{"formula": "TaVS5", "sg": "Pm", "case": "on the lattice of TaNbS5", "xc": "PBEsol", "calculated energy band gap [eV]": 0.0}
{"formula": "GaSBr", "sg": "No. 59", "case": "-3.6% [010] uniaxial strain", "xc": "HSE06@PBE", "calculated energy band gap [eV]": 2.1}
{"formula": "cubic ZrO2", "sg": "Fm-3m", "measured": "band gap = 5.8 eV (cubic fluorite, indirect)", "xc": "GW (G0W0 from PBE)", "calculated energy band gap [eV]": 4.7}
{"formula": "nitratine (NaNO3)", "sg": "R-3c", "case": "+1.2% biaxial strain in the (0001) plane", "xc": "HSE06@PBE", "calculated energy band gap [eV]": 5.2}
{"formula": "cubic TiSrO₃", "sg": "No. 221", "measured": "band gap = 3.2 eV (powder, photoelectrochemical photocurrent spectrum)", "xc": "LDA", "calculated energy band gap [eV]": 1.8}
{"formula": "As2S3", "sg": "P-1", "measured": "As2S3 (amorphous): optical gap = 2.32 eV (Tauc plot)", "xc": "HSE06@PBE", "calculated energy band gap [eV]": 2.4}
{"formula": "MnS", "sg": "No. 166", "xc": "LDA", "calculated energy band gap [eV]": 0.3}
{"formula": "AlB₂N₃", "sg": "No. 63", "case": "P = 2 GPa", "xc": "HSE06@PBE", "calculated energy band gap [eV]": 4.2}
{"formula": "HfLa₂N₂Se₂", "sg": "No. 187", "case": "with the lattice vectors of La₂HfN₂S₂", "xc": "r²SCAN", "remark": "doubtful: the gap is so narrow that the bands may be crossed or inverted", "calculated energy band gap [eV]": 0.1}
{"formula": "Cd2Os2O7", "sg": "Fd-3m", "case": "-3% uniaxial strain along [111]", "measured": "unstrained Cd2Os2O7 (pyrochlore, Fd-3m): band gap = 0.08 eV (resistivity)", "xc": "r²SCAN", "calculated energy band gap [eV]": 0.0}
{"formula": "hexagonal Li3Sb", "sg": "P63/mmc", "case": "at 3 GPa", "measured": "Li3Sb (α, Na3As type, P63/mmc) at ambient pressure: band gap = 1.0 eV (thermal gap, approximate)", "xc": "GW (G0W0 from PBE)", "calculated energy band gap [eV]": 0.9}
{"formula": "Pt₂SnS₂Te₃Se", "case": "2D slab, uniaxial Δa/a_0 = -1.2%, with a the shortest lattice vector", "xc": "PBE0@PBE", "calculated energy band gap [eV]": 2.2}
{"formula": "SnCdO₂", "sg": "No. 129", "xc": "r²SCAN+rVV10", "calculated energy band gap [eV]": 0.0}
{"formula": "PbSnSi₄Ge₆", "sg": "No. 6", "case": "-4.5% equibiaxial strain in (010)", "xc": "LAK", "calculated energy band gap [eV]": 0.0}
{"formula": "ordered TiS₀.₅Se₁.₅", "case": "2D slab", "xc": "HSE03", "calculated energy band gap [eV]": 0.0}
{"formula": "ordered Cd₀.₅Hg₀.₂₅Zn₀.₂₅S", "sg": "No. 156", "xc": "LDA (VWN)", "calculated energy band gap [eV]": 0.5}